Simulation summary

Q: What does HSE06+D3(BJ) give for oxygen (P42/mnm) (remark: doubtful: it relaxed to a cell whose proportions differ from the given one's by over 8%)?
A: The volume is 19.2 Å³/atom.

Task: estimate the r²SCAN result for Ir5W (Amm2) (biaxially strained by -2.4% in the (100) plane).
Answer: volume 14.0 Å³/atom

Task: estimate the PBEsol result for CoNi6PtSi8 (Pm) (biaxially strained by -3% in the (001) plane).
Answer: volume 11.9 Å³/atom

Q: What does PET-MAD-S 1.6 (machine-learned potential) give for Cr3Si-type Mo3Pt (under 20 GPa pressure)?
A: The volume is 14.3 Å³/atom.
In experiments on Mo3Pt (Pm-3n) at ambient pressure, the volume is 15.50 Å³/atom (diffraction).

Q: What does rev-vdW-DF2 give for CaSbTe2F (P4/nmm)?
A: The volume is 27.0 Å³/atom.

Q: What does PBEsol give for YIr2P2 (P4/nmm)?
A: The volume is 15.8 Å³/atom.

Task: estimate the PBEsol result for CdCu2S4Si (Pmn21) (under 2.5 GPa pressure).
Answer: volume 18.2 Å³/atom
Experimentally, CdCu2S4Si (Pmn21) at ambient pressure has a volume of 19.24 Å³/atom (diffraction).

Task: estimate the HSE06 result for Ba4Ge4MgSr3 (Pm) (biaxially strained by +1.5% in the (001) plane).
Answer: volume 35.2 Å³/atom

Task: estimate the HSE03+SOC result for Mo2NiPt (Pmm2) (under 2 GPa pressure).
Answer: volume 13.9 Å³/atom

Task: estimate the HSE06+D3(BJ) result for C26H8I2F14N2O4 (P-1).
Answer: volume 12.2 Å³/atom

Q: What does rVV10 give for C4H11NO2Te (Pmn21) (under 3 GPa pressure)?
A: The volume is 7.9 Å³/atom.

Q: What does HSE06 give for Ca2Sb2Zn (C2/m)?
A: The volume is 27.7 Å³/atom.

Task: estimate the r²SCAN result for A15 AuNb3.
Answer: volume 17.7 Å³/atom
Experiment gives it a volume of 17.66 Å³/atom (diffraction).

Q: What does LDA give for Al3Ir2Nb (P4/mmm)?
A: The volume is 14.1 Å³/atom.

Q: What does TM give for A15 V3Pt (Pm-3n)?
A: The volume is 13.6 Å³/atom.
In experiments on it, the volume is 13.95 Å³/atom (diffraction).

Q: What does SOGGA give for CZr6 (P-31m)?
A: The volume is 20.4 Å³/atom.

Q: What does PBEsol give for Ti3Fe2Pd (P4/mmm) (+3% biaxial strain in the (001) plane)?
A: The volume is 13.6 Å³/atom.

Task: estimate the r²SCAN result for Cd8S5Se2Te (P3m1).
Answer: volume 27.4 Å³/atom

Q: What does r²SCAN give for Al4InPt5 (P4/mmm)?
A: The volume is 15.1 Å³/atom.

Q: What does PET-OMat-S (machine-learned potential) give for AsB4BiSb2 (Amm2)?
A: The volume is 17.9 Å³/atom.

Task: estimate the PBEsol result for Al6AsN5 (R3) (biaxially strained by +0.5% in the (0001) plane).
Answer: volume 12.1 Å³/atom

Task: estimate the PBEsol result for Al2BaO6Ti (R3) (ordered R3 structure with 33% unlike-atom pairs).
Answer: volume 13.7 Å³/atom

Q: What does r²SCAN+rVV10 give for CdGeMg2S4 (Cm) (biaxially strained by +3% in the (001) plane)?
A: The volume is 19.7 Å³/atom.

Task: estimate the PET-OMat-S (machine-learned potential) result for La5P4Sb (Immm).
Answer: volume 29.1 Å³/atom

Q: What does PET-OMat-S (machine-learned potential) give for LiFeHfTiO6 (R3)?
A: The volume is 11.0 Å³/atom.

Task: estimate the PET-OMat-S (machine-learned potential) result for CoMnNi8Pd2 (P-1) (biaxially strained by +1.6% in the (001) plane).
Answer: volume 12.0 Å³/atom

Task: estimate the r²SCAN result for Co2PtSc (P4/mmm).
Answer: volume 14.2 Å³/atom

Task: estimate the r²SCAN result for cubic perovskite rubidium cadmium fluoride.
Answer: volume 17.4 Å³/atom

Q: What does HSE06+D3(BJ) give for C2H6Se6 (P21/c) (under 2 GPa pressure)?
A: The volume is 15.5 Å³/atom.

Q: What does r²SCAN give for Y2BiO2 (I4/mmm) (+2.4% uniaxial strain along [100])?
A: The volume is 20.3 Å³/atom.

Q: What does TPSS give for RuAgCo (Pmm2)?
A: The volume is 13.9 Å³/atom.

Q: What does LDA give for C5Mo2Si2V (P3m1)?
A: The volume is 11.2 Å³/atom.